Within MACE-MPA-0 (machine-learned potential), MgCdZnTe3 in P3m1 (remark: without LO-TO splitting) is found to have a maximum zone-center phonon frequency (no LO-TO splitting) of 174 cm⁻¹. SiC in P-6m2 was studied in DFT-LDA (remark: without LO-TO splitting), where its maximum zone-center phonon frequency (no LO-TO splitting) equals 1025 cm⁻¹. In the lab, SiC (3C (zinc blende), F-43m) shows a highest zone-centre phonon of 797.5 cm⁻¹ (292 K, FTIR reflectance). Within PET-OMat-S (machine-learned potential), TaNbC in P3m1 (remark: without LO-TO splitting) is found to have a maximum zone-center phonon frequency (no LO-TO splitting) of 627 cm⁻¹. SiS2-type BeCl2 was studied in PBE+D3(BJ) (remark: without LO-TO splitting), where its maximum zone-center phonon frequency (no LO-TO splitting) equals 692 cm⁻¹. Within PET-OMAD-S (machine-learned potential), B2 YRh in Pm-3m (-1.5% uniaxial strain along [001]) (remark: without LO-TO splitting) is found to have a maximum zone-center phonon frequency (no LO-TO splitting) of 149 cm⁻¹. Within MACE-MPA-0 (machine-learned potential), GeC3O8 in C2 (remark: without LO-TO splitting) is found to have a maximum zone-center phonon frequency (no LO-TO splitting) of 1146 cm⁻¹. NaAsSeTe in R3m was studied in DFT (PBEsol) (remark: without LO-TO splitting), where its maximum zone-center phonon frequency (no LO-TO splitting) equals 210 cm⁻¹. SrLi3AuSb2 in R3m was studied in MACE-MPA-0 (machine-learned potential) (remark: without LO-TO splitting), where its maximum zone-center phonon frequency (no LO-TO splitting) equals 368 cm⁻¹. rutile GeO2 in P42/mnm (+3.38% shear deformation between [110] and [001]) was studied in rigid-ion Morse (force field) (remark: without LO-TO splitting), where its maximum zone-center phonon frequency (no LO-TO splitting) equals 977 cm⁻¹. In experiments on unstrained GeO2 (rutile-type, P42/mnm), the highest zone-centre phonon is 873 cm⁻¹ (300 K, micro-Raman spectroscopy). Within PET-OMAD-S (machine-learned potential), Ta3Nb2C5 in C2/m (remark: without LO-TO splitting) is found to have a maximum zone-center phonon frequency (no LO-TO splitting) of 666 cm⁻¹. Within PET-OMat-S (machine-learned potential), TiHf2ZrSi4 in Pmmm (remark: without LO-TO splitting) is found to have a maximum zone-center phonon frequency (no LO-TO splitting) of 355 cm⁻¹. Within DFT (PBE), Pt2ZnAg in P4/mmm (-1% isotropic strain within the (001) plane) (remark: without LO-TO splitting) is found to have a maximum zone-center phonon frequency (no LO-TO splitting) of 211 cm⁻¹. Within MACE-MPA-0+D3(BJ) (machine-learned potential), Sr2HfTiO6 in I4/m (remark: without LO-TO splitting) is found to have a maximum zone-center phonon frequency (no LO-TO splitting) of 815 cm⁻¹. Within GFN1-xTB (tight binding), Al3P2As in P3m1 (remark: without LO-TO splitting) is found to have a maximum zone-center phonon frequency (no LO-TO splitting) of 414 cm⁻¹. Within Tersoff (force field), ordered Si0.5Ge0.5 in Ama2 (+1.6% strain along the [100] axis, no transverse cell relaxation) (remark: without LO-TO splitting) is found to have a maximum zone-center phonon frequency (no LO-TO splitting) of 487 cm⁻¹. Experiment gives Si0.5Ge0.5 (diamond-type random alloy, Fd-3m) a highest zone-centre phonon of 490 cm⁻¹ (film, 300 K, Raman scattering). Sc2InN3 in I4/mmm was studied in PET-OMat-S (machine-learned potential) (remark: without LO-TO splitting), where its maximum zone-center phonon frequency (no LO-TO splitting) equals 559 cm⁻¹. PbSiGe2 in P-4m2 was studied in DFT (r2SCAN) (remark: without LO-TO splitting), where its maximum zone-center phonon frequency (no LO-TO splitting) equals 360 cm⁻¹. Ta5VC3N3 in Imm2 was studied in PET-OMat-S (machine-learned potential) (remark: without LO-TO splitting), where its maximum zone-center phonon frequency (no LO-TO splitting) equals 757 cm⁻¹. alpha-LiAlO2 in R-3m (+1.5% biaxial strain in the (0001) plane, other dimensions held) was studied in DFT (PBEsol) (remark: without LO-TO splitting), where its maximum zone-center phonon frequency (no LO-TO splitting) equals 695 cm⁻¹. Within MACE-MPA-0 (machine-learned potential), MnCo2B in Pnma (remark: without LO-TO splitting) is found to have a maximum zone-center phonon frequency (no LO-TO splitting) of 609 cm⁻¹. BAs in P63/mmc (under uniaxial strain of +4.5% in the [11-20] direction) was studied in rev-vdW-DF2 (remark: without LO-TO splitting), where its maximum zone-center phonon frequency (no LO-TO splitting) equals 787 cm⁻¹. In experiments on unstrained BAs (zinc blende, F-43m), the highest zone-centre phonon is 697.7 cm⁻¹ (single crystal, Raman spectroscopy). InGaP2 in R3m (on the lattice of InGaAs2) was studied in DFT (PBEsol) (remark: without LO-TO splitting), where its maximum zone-center phonon frequency (no LO-TO splitting) equals 299 cm⁻¹. Experiment gives unstrained InGaP2 (alloy, F-43m) a highest zone-centre phonon of 372 cm⁻¹ (infrared transmission). Within SevenNet-l3i5 (machine-learned potential), Ca2ZrTiO6 in P4/mmm (remark: without LO-TO splitting) is found to have a maximum zone-center phonon frequency (no LO-TO splitting) of 797 cm⁻¹. ordered Cd0.875Hg0.125Se in P3m1 was studied in PET-OMat-S (machine-learned potential) (remark: without LO-TO splitting), where its maximum zone-center phonon frequency (no LO-TO splitting) equals 183 cm⁻¹. orthorhombic tridymite (SiO2) in C2221 ((001) biaxial strain, ε∥ = +2%, ε⊥ = 0) was studied in BKS (force field) (remark: without LO-TO splitting), where its maximum zone-center phonon frequency (no LO-TO splitting) equals 1268 cm⁻¹. In experiments on unstrained SiO2 (P42/mnm), the highest zone-centre phonon is 966.2 cm⁻¹ (Raman). AlIn2GaAs4 in P-42m (under uniaxial strain of +1.6% in the [001] direction) was studied in DFT (r2SCAN) (remark: without LO-TO splitting), where its maximum zone-center phonon frequency (no LO-TO splitting) equals 336 cm⁻¹. Within SevenNet-l3i5 (machine-learned potential), NbW3 in Fm-3m (remark: without LO-TO splitting) is found to have a maximum zone-center phonon frequency (no LO-TO splitting) of 147 cm⁻¹. Within Stillinger-Weber (force field), Hg3S2Se in P3m1 (remark: without LO-TO splitting) is found to have a maximum zone-center phonon frequency (no LO-TO splitting) of 344 cm⁻¹. Within PET-OMAD-S (machine-learned potential), ordered PbS0.5Se0.5 in R-3m (+3% isotropic strain within the (11-20) plane) (remark: without LO-TO splitting) is found to have a maximum zone-center phonon frequency (no LO-TO splitting) of 177 cm⁻¹. Within MACE-MPA-0+D3(BJ) (machine-learned potential), beta-InSe (under an applied pressure of 1 GPa) (remark: without LO-TO splitting) is found to have a maximum zone-center phonon frequency (no LO-TO splitting) of 227 cm⁻¹. In the lab, InSe (P63/mmc) at ambient pressure shows a highest zone-centre phonon of 226.7 cm⁻¹ (single crystal, Raman). A two-dimensional crystal of InS (uniaxially strained in-plane by -1.5%, normal to a shortest lattice vector) was studied in PET-OMAD-S (machine-learned potential) (remark: without LO-TO splitting), where its maximum zone-center phonon frequency (no LO-TO splitting) equals 291 cm⁻¹. Within DFT (r2SCAN), WP in P-6m2 (keeping the NbP lattice) (remark: without LO-TO splitting) is found to have a maximum zone-center phonon frequency (no LO-TO splitting) of 345 cm⁻¹.